Within HSE06, half-Heusler TiNiSi (+1.2% [001] uniaxial strain) is found to have a calculated smallest direct gap of 1.743 eV.
BeCdSSe (P3m1, trigonal) was studied in PET-OMat-S (machine-learned potential), where its lowest optical phonon at the zone centre (negative if imaginary) equals 78.14 cm⁻¹.
W2RhAl5 (P4/mmm) was studied in r²SCAN+rVV10 (remark: doubtful: it includes the strain energy of another functional's geometry), where its formation energy equals -0.14 eV per atom.
Within LDA, PbGeSeTe (R3m, rhombohedral) is found to have a calculated band gap of 0.32 eV.
Within rev-vdW-DF2, CdCl2-type cadmium bromide (+1.2% equibiaxial strain in (0001)) is found to have a strain normal to the (0001) plane of -1.000 %.
Within CHGNet 0.3.0 (machine-learned potential), Si2GeSn (P-4m2) is found to have a volume of 24.8 Å³ per atom.
Within MS2, GaBP2 (P3m1) (+2% biaxial strain in the (0001) plane) is found to have an energy relative to the unstrained cell of 9.597 meV/atom and a mean in-plane stress, positive in tension of 4.806 GPa.
Experiment gives unstrained LaAlGe (I41md) a volume of 23.23 Å³/atom (diffraction). Within GGA-PBEsol, LaAlGe (lanthanum aluminum germanide) (I41md, tetragonal) (+3.6% equibiaxial strain in (001)) is found to have a volume of 24.0 Å³ per atom.